First-principles data

Compound & Symmetry & Method & Volume [Å³ per atom] & lab value \\
\hline
Cu2SnCl6 & R-3 & r2SCAN+D3(BJ) & 22.6 & - \\
Ni$_3$Fe & P4/nmm, #129 & r²SCAN & 10.8 & Ni3Fe (Pm-3m): volume 11.14 Å³/atom (diffraction) \\
PdPt$_3$Si$_8$ & C2/m, #12 & HSE & 15.7 & - \\
NiCu8 & I4/mmm & GGA-PBEsol & 11.2 & - \\
HfRhPdSn & F-43m, #216 & r²SCAN & 17.2 & - \\
Y4RuIr2 & R-3m & r2SCAN+D3(BJ) & 22.0 & - \\
NiBiTe & P3m1, #156 & GGA-PBEsol & 23.0 & - \\
Ni6TiSi3Ge & Amm2 & r²SCAN & 12.0 & - \\